First-principles data

Calculations on monoclinic Sr<sub>2</sub>CaWO<sub>6</sub> with r²SCAN+D3 yield a lattice constant a of 5.742 Å, a lattice constant b of 5.854 Å, a lattice constant c of 9.994 Å and a cell angle β of 125.22 degrees. Measurements on it find a = 5.77, b = 5.854 Å (powder X-ray diffraction, on the paper's own axes).